| crystal | symmetry | theory | volume [Å³ per atom] | experiment |
|---|---|---|---|---|
| LaSeS | P21/c, No. 14 | r2SCAN+rVV10 | 24.3 | - |
| BaSiO2(CN2) | Cm, No. 8 | PBE0 | 18.2 | - |
| PrAuO2 | R-3m, No. 166 | r2SCAN+rVV10 | 18.8 | - |
| (NO)(B2F7) | P1 | r2SCAN+rVV10 | 11.5 | - |
| Ag2B4O7 | I41cd, No. 110 | hybrid DFT (HSE06) | 10.8 | - |
| cobalt monogermanide (CoGe) | P-62m, No. 189 | DFT (PBEsol) | 13.4 | - |
| WO3 | P21/c | r2SCAN+U | 13.3 | WO3 (P4/nmm): volume = 13.83 Å³/atom (diffraction) |
| LiZnInP2 | P-4m2 | hybrid DFT (HSE06) | 19.6 | - |
| MgN2 | R-3m | vdW-DF3-opt2 | 10.3 | - |
| CsZnBiSb | I4/mmm | r2SCAN+rVV10 | 35.5 | - |
| K2SnSi3O9·H2O | P21/c, No. 14 | DFT (r2SCAN) | 13.4 | - |
| Zr4AsN4Br2 | R-3m | r2SCAN+rVV10 | 17.2 | - |
| La2Be3SiB4O14 | P1, No. 1 | DFT (r2SCAN) | 9.0 | - |
| MnBeB3 | P2/m, No. 10 | DFT (r2SCAN) | 7.6 | - |
| K2CdSnTeSeS2 | Cm | r2SCANh | 29.2 | - |
| Li3GaGe2 | Cmcm | r2SCAN+rVV10 | 16.3 | - |
| Mn2FeSi6 | P4/mmm, No. 123 | DFT (r2SCAN) | 12.6 | - |
| BiSbTe2Se | R3m | DFT (r2SCAN) | 33.4 | - |
| BiCuOS | P4/nmm | r2SCAN+rVV10 | 15.8 | - |
| Hf5Zr3Ti | P-62m, No. 189 | DFT (r2SCAN) | 21.9 | - |
| AgZn2GaSe4 | I-4, No. 82 | DFT (r2SCAN) | 23.8 | - |
| LiSi2As3 | Cmc21 | r2SCAN+rVV10 | 21.4 | - |
| Na2N | Fmm2 | rev-vdW-DF2 | 23.8 | - |
| KFeOS | Cmcm | DFT (r2SCAN) | 19.2 | - |
| Mn5Fe2H13 | R3m, No. 160 | DFT (r2SCAN) | 7.4 | - |
| K4Pt | Cmcm, No. 63 | r2SCAN+rVV10 | 55.4 | - |
| V2Au3N | P-3m1, No. 164 | DFT (PBEsol) | 13.7 | - |
| 2H-copper aluminum dioxide | - | hybrid DFT (HSE06) | 10.0 | volume = 9.99 Å³/atom (diffraction) |
| ScNb4MoB12 | P6/mmm, No. 191 | DFT (r2SCAN) | 9.2 | - |
| BeGa2S4 | I-4, No. 82 | r2SCAN+rVV10 | 18.9 | - |
| hexagonal vanadium disilicide | - | DFT (r2SCAN) | 12.5 | volume = 12.82 Å³/atom (diffraction) |
| Y2RuB6 | Pbam, No. 55 | DFT (r2SCAN) | 10.7 | - |